Compound & Symmetry & Method & Result & lab value \\
\hline
PSe$_2$Te$_3$Y$_6$ & C2/m & r2SCAN+rVV10 & principal EFG component V$_{zz}$ at the P site 0.11 ×10²¹ V/m²; phosphorus electric field gradient (EFG) asymmetry parameter 0.92; principal EFG component V$_{zz}$ at the Se site -1.27 ×10²¹ V/m²; selenium electric field gradient (EFG) asymmetry parameter 0.18 & - \\
FeLiO$_4$P & Pnma & r2SCAN+U & principal EFG component V$_{zz}$ at the Li site -0.082 ×10²¹ V/m²; lithium electric field gradient (EFG) asymmetry parameter 0.98; modulus of the lithium nuclear quadrupole coupling e²Qq/h 0.079 MHz; frequency of the uppermost Li NQR line 0.046 MHz; principal EFG component V$_{zz}$ at the Fe site 16.9 ×10²¹ V/m²; iron electric field gradient (EFG) asymmetry parameter 0.42 & field gradient asymmetry = 0.77 (for Fe, at 4.2 K, by Mössbauer spectroscopy, on a powder) \\